| Formula | Space group | Case | Method | Result | lab value |
|---|---|---|---|---|---|
| ordered InP0.625As0.25Sb0.125 | Amm2, #38 | - | r2SCAN meta-GGA | a-axis lattice constant 8.542 angstrom; b-axis lattice constant 8.538 angstrom; unit-cell parameter c 12.07 angstrom | - |
| zinc silicate (Zn2SiO4) | R-3, #148 | Mg_Zn center (site 1 of 2), 1 in 12 | r2SCAN meta-GGA | a-axis lattice constant 13.94 angstrom; unit-cell parameter c 9.293 angstrom; average bond length at the dopant site (4 nearest neighbors) 1.953 angstrom; relative change in mean atomic volume 0.019 % | - |
| TiV7 | R-3m | - | r2SCAN meta-GGA | a-axis lattice constant 8.536 angstrom; unit-cell parameter c 10.42 angstrom | - |
| CdInGaSe2Te2 | C2, #5 | - | r2SCAN meta-GGA | a-axis lattice constant 8.574 angstrom; b-axis lattice constant 11.46 angstrom; unit-cell parameter c 6.158 angstrom | - |
| Ta3Si | P1, #1 | Nb_Ta center (4-fold site), 1 in 24 | r2SCAN meta-GGA | a-axis lattice constant 5.117 angstrom; b-axis lattice constant 7.691 angstrom; unit-cell parameter c 7.693 angstrom; average bond length at the dopant site (4 nearest neighbors) 2.632 angstrom; relative change in mean atomic volume 0.069 % | - |
| ordered Cd0.625Hg0.25Zn0.125S | P1, #1 | - | HSE06 hybrid DFT | a-axis lattice constant 4.125 angstrom; b-axis lattice constant 7.900 angstrom; unit-cell parameter c 12.84 angstrom | - |
| Y3Pd | Pnma, #62 | - | GGA-PBEsol | a-axis lattice constant 6.949 angstrom; b-axis lattice constant 9.551 angstrom; unit-cell parameter c 6.408 angstrom; density ρ 5.828 g/cc; mean nearest-neighbour (NN) spacing 2.816 angstrom; shortest interatomic distance 2.810 angstrom | a = 7.061, b = 9.729, c = 6.443 Å (powder X-ray diffraction, on the paper's own axes) |
| CsMnCl3 | Pm-3m | Fe substituting for Mn, 1 in 8 | r2SCAN meta-GGA | a-axis lattice constant 5.086 angstrom; average bond length at the dopant site (6 nearest neighbors) 2.508 angstrom; relative change in mean atomic volume -0.643 % | - |
| perovskite zinc metagermanate | Pnma, #62 | Pd_Zn center, 1 in 8 | HSE06 hybrid DFT | a-axis lattice constant 5.108 angstrom; b-axis lattice constant 7.303 angstrom; unit-cell parameter c 5.018 angstrom; average bond length at the dopant site (4 nearest neighbors) 2.169 angstrom; relative change in mean atomic volume 1.250 % | - |
| LiInW2O8 | C2/c | N substituting for O (site 4 of 4), 1 in 32 | HSE06 hybrid DFT | a-axis lattice constant 9.627 angstrom; b-axis lattice constant 11.73 angstrom; unit-cell parameter c 4.945 angstrom; average bond length at the dopant site (3 nearest neighbors) 2.052 angstrom; relative change in mean atomic volume 0.187 % | - |
| Sn4PtS8Se2 | Cm, #8 | Br_Se center (site 2 of 2), 1 in 4 | r2SCAN+D3(BJ) | a-axis lattice constant 21.84 angstrom; b-axis lattice constant 3.694 angstrom; unit-cell parameter c 8.995 angstrom; average bond length at the dopant site (3 nearest neighbors) 2.864 angstrom; relative change in mean atomic volume 1.486 % | - |
| Ni2FeTaO6 | R3, #146 | N_O center (site 1 of 2), 1 in 24 | r2SCAN meta-GGA | a-axis lattice constant 5.063 angstrom; unit-cell parameter c 13.96 angstrom; average bond length at the dopant site (4 nearest neighbors) 1.975 angstrom; relative change in mean atomic volume -0.503 % | - |
| stannite-type Cu2CdSiTe4 | - | Ge_Cd center, 1 in 4 | r2SCAN meta-GGA | a-axis lattice constant 6.177 angstrom; unit-cell parameter c 11.80 angstrom; average bond length at the dopant site (4 nearest neighbors) 2.892 angstrom; relative change in mean atomic volume 0.463 % | - |
| NaBC | P63/mmc, #194 | Si_B center, 1 in 18 | r2SCAN meta-GGA | a-axis lattice constant 2.829 angstrom; average bond length at the dopant site (3 nearest neighbors) 1.783 angstrom | - |
| Sr3GeO5 | I4/mcm, #140 | - | r2SCAN meta-GGA | a-axis lattice constant 6.882 angstrom; unit-cell parameter c 11.23 angstrom | - |
| Ag5Pb2O6 | P-31m | - | r2SCAN meta-GGA | a-axis lattice constant 5.959 angstrom; unit-cell parameter c 6.466 angstrom | a = 5.941, c = 6.435 Å (diffraction) |
| SnSi3CGe3 | R3m | - | r2SCAN meta-GGA | a-axis lattice constant 3.831 angstrom; unit-cell parameter c 37.63 angstrom; density ρ 4.508 g/cc; mean nearest-neighbour (NN) spacing 2.241 angstrom; shortest interatomic distance 1.893 angstrom | - |
| platinum(II) sulfide (PtS) | P42/m, #84 | B_Pt center (site 1 of 3), 1 in 16 | r2SCAN meta-GGA | a-axis lattice constant 6.415 angstrom; unit-cell parameter c 6.581 angstrom; average bond length at the dopant site (4 nearest neighbors) 2.105 angstrom; relative change in mean atomic volume -1.624 % | - |
| SrAu3Ga | P4/nmm, #129 | - | r2SCAN meta-GGA | a-axis lattice constant 6.426 angstrom; unit-cell parameter c 5.396 angstrom; density ρ 11.15 g/cc; mean nearest-neighbour (NN) spacing 2.686 angstrom; ⟨dNN⟩ for Au 2.538 angstrom | - |
| cristobalite-type germanium dioxide | P41212, #92 | - | GGA-PBEsol | a-axis lattice constant 4.983 angstrom; unit-cell parameter c 7.190 angstrom | a = 4.99, c = 7.06 Å (α-cristobalite type) |
| U3Ru2NiAl3 | P31m | - | GGA-PBEsol | a-axis lattice constant 6.762 angstrom; unit-cell parameter c 3.941 angstrom | - |
| Y2Sc4O9 | Cm, #8 | S_O center (site 7 of 9), 11.1% S | r2SCAN meta-GGA | a-axis lattice constant 14.43 angstrom; b-axis lattice constant 3.358 angstrom; unit-cell parameter c 8.456 angstrom; average bond length at the dopant site (4 nearest neighbors) 2.590 angstrom; relative change in mean atomic volume 10.98 % | - |
| In4GaAl2As7 | P1, #1 | - | GGA-PBEsol | a-axis lattice constant 4.175 angstrom; b-axis lattice constant 7.220 angstrom; unit-cell parameter c 12.53 angstrom | - |
| Co4PtNi15 | P4/mmm, #123 | Ga_Co center (site 1 of 2), 12.5% Ga | GGA-PBEsol | a-axis lattice constant 3.505 angstrom; unit-cell parameter c 17.45 angstrom; average bond length at the dopant site (12 nearest neighbors) 2.482 angstrom; relative change in mean atomic volume 0.503 % | - |